Simulation summary

compound, symmetry, functional, volume [Å3/atom], lab value
FePt3, "P4/mmm, tetragonal", MEAM (force field), 14.2, FePt3 (Pm-3m): volume 14.42 Å³/atom (diffraction)